| Crystal | Symmetry | Functional | Volume at 300 K with vibrations by PBEsol [Å³ per atom] | measured |
|---|---|---|---|---|
| Lu2Si2O7 | C2/m, monoclinic | PBEsol, at 300 K with vibrations | 12.58 | volume = 12.51 Å³/atom (293 K, diffraction) |
| FeCoB2 | Pmc21, orthorhombic | PBEsol, at 300 K with vibrations | 7.70 | - |
| B2 NiAl | Pm-3m | PBEsol, at 300 K with vibrations | 11.88 | volume = 11.96 Å³/atom (diffraction) |
| Sc3TiCo4 | Im-3m, cubic | PBEsol, at 300 K with vibrations | 14.17 | - |